First-principles data

orthorhombic Hf2 O6 Pb1 Sr1 [Amm2] by PBE0@PBE => theoretical smallest direct gap 5.894 eV
rhombohedral Li2 Nb1 O6 Ta1 [R3], -2% equibiaxial strain in (0001) by HSE06@PBE => theoretical smallest direct gap 5.520 eV
β-Ge3N4 [P63/m] by PBE0@PBE => theoretical smallest direct gap 3.881 eV
tetragonal Bi1 Na1 O6 Ti2 [P4mm] by GW (G₀W₀@PBE) => theoretical smallest direct gap 4.159 eV [observed: Bi0.5Na0.5TiO3 (rhombohedral perovskite, R3c): band gap 3.3 eV]
rhombohedral Al4 As4 Ga1 Sb1 [R3m] by revPBE+D3(BJ) => theoretical smallest direct gap 0.711 eV
SnGeBi4S8 [C2/m] by RPBE => theoretical smallest direct gap 0.650 eV
tetragonal Mg1 S5 Zn4 [I$\bar{4}$] by r²SCAN+D4 => theoretical smallest direct gap 2.972 eV
monoclinic Hf1 O8 Zr3 [Pm], -1.2% equibiaxial strain in (001) by PBE => theoretical smallest direct gap 4.414 eV
trigonal Mo2 S2 Se1 Te1 [P3m1], +0.5% equibiaxial strain in (0001) by rVV10 => theoretical smallest direct gap 1.020 eV
monoclinic Al1 La1 Nb2 O8 [C2] by LDA => theoretical smallest direct gap 3.188 eV
trigonal Al1 B1 N2 [P3m1], sheared by +2.25% between the [1$\bar{1}$00] and [11$\bar{2}$0] axes by HSE06@PBE => theoretical smallest direct gap 6.334 eV
orthorhombic Al3 As2 In1 P2 [Pmm2] by WC => theoretical smallest direct gap 1.265 eV
orthorhombic Cd3 Mg1 S4 [Amm2] by PBE0@PBE => theoretical smallest direct gap 3.090 eV
γ-AgI, (001) biaxial strain, ε$_∥$ = +3%, ε$_⊥$ = 0 by GW (G₀W₀@PBE) => theoretical smallest direct gap 2.363 eV [observed: unstrained AgI (zincblende, F-43m): band gap 2.8 eV]
orthorhombic As2 Cu3 I2 Ta1 [Cmm2], -1.5% equibiaxial strain in (010) by HSE06 => theoretical smallest direct gap 1.339 eV
LuAlO3 [R-3c], on the lattice of ScAlO3 by PBE0 => theoretical smallest direct gap 8.143 eV
Zn2SeTe [P3m1] by HSEsol => theoretical smallest direct gap 1.262 eV [observed: ZnSe0.5Te0.5 (alloy, F-43m): band gap 2.12 eV]
monoclinic Al1 Ga2 N6 Sc3 [Cm], +1.6% equibiaxial strain in (100) by PBEsol0 => theoretical smallest direct gap 4.035 eV
zinc-blende SiGe [F-43m] by r²SCAN => theoretical smallest direct gap 2.191 eV
rhombohedral BaTiO$_3$, uniaxial strain ε = +1.5% along [0001] by GW (G₀W₀@PBE) => theoretical smallest direct gap 4.238 eV [observed: unstrained BaTiO3 (tetragonal, P4mm): smallest direct gap 3.13 eV (single crystal, 298 K, from k^2 extrapolation, optical absorption edge)]
Zn3S2Se [P3m1], +1.2% biaxial strain in the (11-20) plane by HSE06@PBE => theoretical smallest direct gap 2.277 eV
orthorhombic Ge2 Si1 [Pmn2$_1$] by r²SCAN => theoretical smallest direct gap 0.804 eV
AlBiO4 [P3221] by PBEsol => theoretical smallest direct gap 1.233 eV
trigonal Cd4 Mg2 S3 Se3 [P3m1], P = 4 GPa by HSE06@PBE => theoretical smallest direct gap 2.006 eV